DFT results

compound & symmetry & system & theory & result & experiment \\
\hline
lithium indium telluride (LiInTe$_2$) & #166 & - & DFT (PBEsol) & cell length a 4.179 Å; lattice constant c 20.82 Å; crystal density 5.962 g/cc; average nearest-neighbor distance 2.971 Å & LiInTe2 (tetragonal, I-42d): density = 4.87 g/cm³ \\
ordered Ga$_{0.5}$Al$_{0.5}$N & #156 & - & DFT (PBE) & cell length a 3.173 Å; lattice constant c 10.28 Å; crystal density 4.622 g/cc; average nearest-neighbor distance 1.925 Å; shortest Ga–neighbor distance in the first coordination shell 1.947 Å; longest Ga–neighbour distance in the first coordination sphere 1.986 Å & - \\
PbHg4S5 & Imm2 & +2% biaxial strain in the (100) plane & DFT (PBE) & cell length a 4.208 Å; lattice parameter b 22.48 Å; lattice constant c 6.174 Å; crystal density 6.651 g/cc; average nearest-neighbor distance 2.632 Å; shortest S–neighbor distance in the first coordination shell 2.593 Å & - \\
rhenium chloride (ReCl$_6$) & #148 & - & r2SCAN+rVV10 & cell length a 5.930 Å; lattice constant c 16.24 Å; crystal density 4.018 g/cc; average nearest-neighbor distance 2.284 Å; shortest Cl–neighbor distance in the first coordination shell 2.284 Å; longest Cl–neighbour distance in the first coordination sphere 2.284 Å & - \\
delafossite CuAlO$_2$ & #166 & - & DFT (LDA) & cell length a 2.825 Å; lattice constant c 16.77 Å; crystal density 5.268 g/cc; average nearest-neighbor distance 1.849 Å & a = 2.86, c = 16.94 Å (3-layer polytype, powder), density = 5.06 g/cm³ (delafossite) \\
GeSc$_2$Se$_2$Te$_2$ & #119 & - & DFT (PBEsol) & cell length a 5.598 Å; lattice constant c 11.43 Å; crystal density 5.336 g/cc; average nearest-neighbor distance 2.771 Å; shortest Sc–neighbor distance in the first coordination shell 2.732 Å; longest Sc–neighbour distance in the first coordination sphere 2.821 Å & - \\
CrMn$_3$P$_4$O$_{16}$ & #6 & - & PBE+U & cell length a 4.866 Å; lattice parameter b 5.970 Å; lattice constant c 9.842 Å; cell angle beta (conventional cell) 90.90 ° & - \\
GaAlNP & #156 & - & DFT (PBEsol) & cell length a 3.499 Å; lattice constant c 5.817 Å; crystal density 3.815 g/cc; average nearest-neighbor distance 2.034 Å & - \\
Ga$_4$TeSe$_2$S & #8 & ε$_{biax}$ = -1.2% in the (001) plane & rev-vdW-DF2 & cell length a 10.78 Å; lattice parameter b 6.271 Å; lattice constant c 7.696 Å; crystal density 5.210 g/cc; average nearest-neighbor distance 2.531 Å; shortest Se–neighbor distance in the first coordination shell 2.456 Å & - \\
α-cristobalite SiO$_2$ & #96 & ε_[110] = +1%, uniaxial & DFT (PBE) & cell length a 5.099 Å; lattice constant c 7.085 Å; crystal density 2.167 g/cc; average nearest-neighbor distance 1.635 Å; shortest Si–neighbor distance in the first coordination shell 1.635 Å; longest Si–neighbour distance in the first coordination sphere 1.636 Å & unstrained SiO2 (cristobalite, P41212): density = 2.26 g/cm³ (X-ray density, phase in fly ash sintered at 1200 C, X-ray diffraction); unstrained SiO2 (α-cristobalite, P41212): a = 4.969, c = 6.925 Å \\
thorium copper hydride (ThCu$_2$H$_2$) & #191 & - & DFT (r2SCAN) & cell length a 4.238 Å; lattice constant c 3.945 Å; crystal density 9.773 g/cc; average nearest-neighbor distance 2.067 Å & - \\
CdHgSeTe & #160 & P = 1 GPa & DFT (PBE) & cell length a 4.513 Å; lattice constant c 22.07 Å; crystal density 6.647 g/cc; average nearest-neighbor distance 2.727 Å; shortest Se–neighbor distance in the first coordination shell 2.690 Å; longest Se–neighbour distance in the first coordination sphere 2.714 Å & - \\